1. Ba2TiO4 in I4/mmm, neutral H interstitial, 35-atom cell: revPBE net spin magnetization integrated over the cell 1 μB, largest atomic spin magnetic moment 0.354 μB
2. CdGa4As4Se in R3m: DFT-PBE lattice parameter a 4.104 angstrom, c-axis lattice parameter 51.06 angstrom, ρ_calc 5.151 g/cm³, mean distance to the closest neighbouring atom 2.506 angstrom, shortest interatomic distance d_min 2.463 angstrom
3. MgFeB4 in P6/mmm: SevenNet-l3i5 (machine-learned potential) E_form -0.21 eV/atom
4. Ba2GeSe2Te2 in P2_1/m: DFT-r2SCAN lattice parameter a 7.516 angstrom, b-axis length 7.264 angstrom, c-axis lattice parameter 9.369 angstrom, ρ_calc 5.199 g/cm³, mean distance to the closest neighbouring atom 2.702 angstrom, interaxial angle β in the conventional cell 108.2 °; vs expt.: a = 7.321, b = 7.191, c = 9.285 Å (diffraction structure determination, on the paper's own axes)
5. α-plumbous oxide, Sn_Pb center, 1 out of 16: PET-OMat-S (machine-learned potential) (remark: doubtful: it includes the strain energy of another functional's geometry) substitutional energy -0.41 eV
6. cadmium(II) telluride (CdTe), (110) face, 13.8 Å thick film: DFT-PBEsol surface energy 0.27 J/m²
7. WMoS2Se2 in P-6m2, Fe_Mo center, doped with 11.1% iron: r2SCAN+D3(BJ) lattice parameter a 3.239 angstrom, c-axis lattice parameter 12.62 angstrom, average distance from the dopant site to its 6 nearest neighbors 2.321 angstrom, ΔV_atom/V_atom -0.197 %
8. YSc4InN6 in C2/m: DFT-PBEsol theoretical widest DOS gap near the Fermi level E_F 0.713 eV, theoretical gap between the highest occupied and lowest unoccupied levels 0.713 eV